Computed values

Pd2CoNiGe2Si2 [#6] | PBEsol | lattice constant a: 5.435 Å | lattice constant b: 3.403 Å | lattice constant c: 5.971 Å | density: 7.998 g/cm³ | mean distance to the nearest neighbour: 2.358 Å | β of the conventional cell: 90.12 °
Zn3SeTe2 [#119], under uniaxial strain of +1.2% in the [001] direction | mBJ | electron effective mass: 0.18 electron masses
Ta2NbC3 [#139] | PBEsol | density of states within about 0.2 eV of the Fermi level: 0.277 states/eV per atom
ZnTe | PBEsol | volume: 28.0 Å³ per atom; vs experiment: volume 28.08 Å³/atom (diffraction)
RuO2 [P42/mnm], -1.2% biaxial strain in the (001) plane | PBEsol | lattice constant a: 4.415 Å | lattice constant c: 3.121 Å | density: 7.264 g/cm³ | mean distance to the nearest neighbour: 1.919 Å | shortest distance from Ru to its first shell of neighbours: 1.919 Å | longest distance from Ru to its first shell of neighbours: 1.970 Å; vs experiment: unstrained RuO2 (tetragonal, P42/mnm): a = 4.51, c = 3.11 Å, density 6.97 g/cm³ (relative density)
TiTa [R-3m] | SCAN (remark: doubtful: it includes the strain energy of another functional's geometry) | formation energy: 0.15 eV per atom
ordered KPbP0.5Sb0.5 [#156] | PET-MAD-S 1.6 (machine-learned potential) | bulk modulus: 24 GPa
In2AlP3 [#119] | GFN1-xTB (tight binding) | shear modulus (Hill average): 27.83 GPa | Young's modulus (Hill average): 73.74 GPa | elastic constant C11: 114.5 GPa | elastic constant C12: 41.03 GPa | elastic constant C13: 58.02 GPa | elastic constant C33: 88.57 GPa
HfTaTiN3 [Imm2] | PBE | density of states within about 0.2 eV of the Fermi level: 0.372 states/eV per atom
K3CO3F [#167], under biaxial strain of -2% in the (10-10) plane | LDA | calculated band gap: 3.67 eV
TiPtSSe3 [P3m1], on the lattice of HfPtSSe3 | PBE+D3(BJ) | calculated band gap: 0.00 eV
BiPb2NbO6 [P4/mmm] | r2SCAN | volume: 15.2 Å³ per atom
BN [#42], under uniaxial strain of -2% in the [010] direction | rev-vdW-DF2 | lattice constant a: 2.514 Å | lattice constant b: 6.465 Å | lattice constant c: 4.347 Å | density: 2.333 g/cm³ | mean distance to the nearest neighbour: 1.450 Å | shortest distance from N to its first shell of neighbours: 1.450 Å; vs experiment: unstrained BN (phase not stated): density 2.27 g/cm³ (ceramic)
Ta3Nb5N8 [Imm2], +2.4% uniaxial strain along [001] | LAK | density of states within about 0.4 eV of the Fermi level: 0.160 states/eV per atom
PbHgTe2 [#166] | optB88-vdW | volume: 33.1 Å³ per atom
matlockite-type SrFBr [P4/nmm] | PBE+D3(BJ) | electron effective mass: 0.33 electron masses